Crystal & Space group & System & Theory & Calculated lowest direct band-gap energy E_dir [eV] & measured \\
\hline
Na2Ga2O2SSe & Pm & +2% biaxial strain in the (001) plane & mBJ & 4.399 & - \\
Y2Se3 & C2/c & - & r2SCAN+SOC & 1.767 & - \\
orthorhombic ordered Cs0.75Rb0.25Br & Cmmm, No. 65 & +1% axial strain in the [001] direction & DD-RSH-CAM & 7.586 & - \\
tetragonal Na2YGaS4 & I-4, No. 82 & - & HSE06 hybrid DFT & 4.153 & - \\
monoclinic Sn2TiS6 & C2/m, No. 12 & - & r2SCAN+rVV10 & 0.871 & - \\
cubic MgO2 & - & -0.5% (001) biaxial strain & HSE06 hybrid DFT & 6.500 & MgO2 (Pa-3): optical gap = 4.41 eV (nanostructure, UV-Vis absorption) \\
NaCl-type BaO & - & P = 0.5 GPa & HSE06 hybrid DFT & 3.255 & BaO (NaCl type, Fm-3m) at ambient pressure: smallest direct gap = 3.98 eV (single crystal, 2 K, direct gap at X point) \\
trigonal Sc2YAlN4 & P3m1, No. 156 & - & HSE06 hybrid DFT & 2.826 & - \\